Simulation summary

MACE-MPA-0 (machine-learned potential) predicts that ZnCo3Ge2 [P6/mmm] has an energy of formation of -0.17 eV/atom. optPBE-vdW gives Ti2Ga [P-62m] a density of states within about 0.2 eV of the Fermi level of 0.832 states/eV per atom. DFT (PBEsol) gives Be3Mg2CdSe6 [C2] a hole mass (harmonic mean over directions) of 0.393 m_e, a shear modulus (Hill average) of 26.09 GPa, a Young's modulus (Hill average) of 68.60 GPa, a highest zone-centre vibration of the computed cell of 502.8 cm⁻¹, an energy of mixing from BeMgSe2 and BeCdSe2 in the P-4m2 structure of -1.477 meV/atom and a Poisson's ratio (Hill average) of 0.315. DFT (r2SCAN) predicts that RbAuClF2 [C2/m] has a mean electronic relative permittivity of 2.590 and a long-wavelength refractive index (mean over directions) of 1.609. PET-OMAD-S (machine-learned potential) predicts that Pd3Cu [Pmm2] has a shear modulus (Hill average) of 51.16 GPa, a Young's modulus (Hill average) of 140.4 GPa, a Poisson's ratio (Hill average) of 0.372, a longitudinal speed of sound in a polycrystal of 4.690 km/s, a transverse speed of sound in a polycrystal of 2.114 km/s and an elastic Debye temperature of 295.3 K. Stillinger-Weber (force field) gives hawleyite (CdS) (+0.75% [111] uniaxial strain) an energy relative to the unstrained cell of 0.485 meV/atom and a uniaxial stress, positive in tension of 0.833 GPa. BEEF-vdW predicts that ZrCo3Si2 [P6/mmm] (remark: without LO-TO splitting) has a top optical phonon of 482 cm-1. DFT-LDA gives RbKCdO2 [I4mm] a theoretical smallest direct gap of 1.584 eV. hybrid DFT (HSE06) predicts that Mg2Zn2S3Te [Amm2] (-3.6% [010] uniaxial strain) has a theoretical band gap of 2.04 eV. hybrid DFT (HSE06) gives TiRh5 [Cmmm] (+1% [001] uniaxial strain) a density of states within about 0.2 eV of the Fermi level of 0.658 states/eV per atom, an energy relative to the unstrained cell of 1.249 meV/atom and a uniaxial stress, positive in tension of 2.932 GPa. DFT (r2SCAN) gives 33R-SiC [R3m] (+1% (11-20) biaxial strain) a volume of 10.5 Å³/atom. When unstrained SiC (P3m1) is measured, the volume is 10.34 Å³/atom (diffraction). DFT (r2SCAN) gives YGeNO2 [Imma] a hole mass (harmonic mean over directions) of 0.760 m_e.